formula  symmetry  case  expt.  theory  remark  result
CoRuCu10  Cm  Cm order  -  r²SCAN  -  density of states within about 0.4 eV of the Fermi level 0.529 states/eV per atom; spin polarisation near the Fermi level -18.85 %; largest spin moment on one atom 1.916 μB
Sc2FeC2  C2/m  -  -  r²SCAN  -  volume 13.3 Å³ per atom
ZrNbSe4  P2/m  -3% uniaxial strain along [001]  -  r2SCAN+rVV10  -  lattice constant a 6.248 Å; lattice constant b 3.648 Å; lattice constant c 6.120 Å; density 5.952 g/cm³; mean distance to the nearest neighbour 2.616 Å; shortest distance from Zr to its first shell of neighbours 2.655 Å
MgMn2Rh3  P4/mmm  -  -  GGA-PBEsol  -  magnetic moment 1.25 μB per atom
KNbO3  Pm-3m  +0.5% uniaxial strain along [001]  unstrained KNbO3 (P4mm): volume 12.98 Å³/atom (diffraction)  LDA  -  volume 12.4 Å³ per atom
Tl2GaAl2N5  I-4m2  -  -  GGA-PBEsol  -  volume 13.1 Å³ per atom
CoAu7  Fm-3m  -  -  HSE12  not the ground state  density of states within about 0.2 eV of the Fermi level 0.252 states/eV per atom; spin polarisation near the Fermi level 0.98 %; largest spin moment on one atom 2.092 μB
CH4N2Se  Pmc21  +3.6% shear strain between [100] and [001]  -  HSE06+BSE  -  binding energy of the lowest direct exciton 1.042 eV; energy of the lowest bright exciton 3.404 eV; refractive index at 589 nm with excitons 2.049
Ga2TeSe  P63mc  -  -  vdW-DF2  -  formation energy -0.48 eV per atom
ordered Sn0.375Ge0.25Si0.375  P3m1  at 2 GPa  -  r²SCAN  -  calculated band gap 0.00 eV
B5AlN4As2  R3  -  -  GFN1-xTB (tight binding)  -  lowest optical phonon at the zone centre (negative if imaginary) 164.4 cm⁻¹
Fe5RhPt2  I4/mmm  -  -  PBEsol+DMFT  -  largest lasting moment of a d shell in the paramagnet 2.166 μB; largest instantaneous moment of a d shell 2.571 μB
HfZr3Pb2As2  P-6m2  -  -  mBEEF  doubtful: it includes the strain energy of another functional's geometry  energy relative to the P3m1 order -0.052 meV/atom
TiVO4  I-4m2  +1.5% biaxial strain in the (001) plane  -  GGA-PBEsol  -  volume 11.0 Å³ per atom
ZrRu2N  P4/nmm  -  -  GGA-PBEsol  -  magnetic moment 0.08 μB per atom
TaNbCr2Mo2  Imm2  -  -  r²SCAN  -  density 10.24 g/cm³; mean distance to the nearest neighbour 2.654 Å; lattice constant a 5.013 Å; lattice constant b 5.180 Å; lattice constant c 7.113 Å; mean distance from the Mo site to its 6 nearest neighbours 2.551 Å